indium silver oxide InAgO (Cmme) by PBEsol => volumetric mass density 7.400 g/cc, mean distance to the closest neighbouring atom 2.154 Å, lattice parameter a 6.899 Å, b 8.680 Å, lattice parameter c 3.578 Å, ⟨d⟩ from the Ag site to its 2 NNs 2.107 Å
zinc-blende InSb (F-43m) by PBE => Hill-averaged shear modulus GH 19.68 GPa, Young's modulus E in the Hill approximation 50.15 GPa, elastic constant C11 55.02 GPa, elastic constant C12 27.99 GPa, elastic constant C44 25.32 GPa, isotropic Poisson ratio (VRH) 0.274 [experimental value: shear modulus 23 GPa (isotropic average), Young's modulus 61.9 GPa (zincblende, isotropic polycrystal average), C11 67.2 GPa (single crystal, 298 K, adiabatic), C12 37.88 GPa (zincblende, extrapolated to 0 K from 4.2 K, at 10 MHz, ultrasound), C44 30.19 GPa (single crystal, 298 K), Poisson's ratio 0.298 (isotropic average of measured elastic constants)]
CaIrO3-type Ga2O3 by revPBE (remark: doubtful: it includes the strain energy of another functional's geometry) => total-energy difference E − E_C2/m 291.2 meV atom⁻¹
lanthanum fluoride LaF3 (Pnma), +0.5% uniaxial strain along [100] by HSE06+D3(BJ)-ATM => calculated VBM–CBM gap 9.6 eV [experimental value: unstrained LaF3 (P-3c1): band gap 9.7 eV]
orthorhombic FeS2, +1.6% uniaxial strain along [001] by r2SCAN => calculated direct band gap 1.713 eV
wurtzite AlSb (P6_3mc), +2.4% biaxial strain in the (11-20) plane by PBE (remark: without LO-TO splitting) => ω_max(Γ) 297 cm⁻¹ [experimental value: unstrained AlSb (F-43m): highest zone-centre phonon 319 cm⁻¹ (infrared reststrahlen reflectivity)]
zirconium iodide ZrI4 (P-43m), +2% biaxial strain in the (001) plane by PBE0@PBE => calculated VBM–CBM gap 4.4 eV
palladium nickel silicide PdNiSi (F-43m) by SevenNet-l3i5 (machine-learned potential) => formation energy from the elements -0.2 eV atom⁻¹
SrCu2Sb2 (P-3m1) by LAK => D(E) averaged from about 0.2 eV below to about 0.2 eV above EF 0.450 states/eV per atom
HfMoSTe3 (P3m1) by rev-vdW-DF2 => D(E) averaged from about 0.2 eV below to about 0.2 eV above EF 0.348 states/eV per atom
Co2Ir2NiCu3 intermetallic (P1) by MACE-MPA-0 (machine-learned potential) => V/N 12 Å³/atom
SiO2 (I41/amd) by PBEsol => total-energy difference E − E_C2221 133.4 meV atom⁻¹
tantalum niobium nitride TaNb2N3 (P-3m1) by AM05 => D(E) averaged from about 0.2 eV below to about 0.2 eV above EF 0.451 states/eV per atom
ordered Cd0.5Zn0.5S (P3m1), +3% biaxial strain in the (10-10) plane by Stillinger-Weber (force field) => E_strained − E_unstrained 16.39 meV atom⁻¹, avg. in-plane stress (+ = tension) 3.717 GPa
ordered Mg0.25Cd0.75MnO2 (P3m1) by PBEsol (remark: not the ground state) => V/N 14 Å³/atom
lithium gold antimonide Li2AuSb (F-43m) by PBEsol => volumetric mass density 8.018 g/cc, mean distance to the closest neighbouring atom 2.818 Å, lattice parameter a 6.507 Å, ⟨d⟩ from the Au site to its 8 NNs 2.818 Å [experimental value: a = 6.442 Å (fcc, 16 atoms per cell, X-ray diffraction)]